C8H10FNO4 (C2): theory against experiment

Volume. Experiment gives 8.82 Å³/atom (150 K, diffraction). Calculations give 8.48 Å³/atom with r2SCAN+rVV10.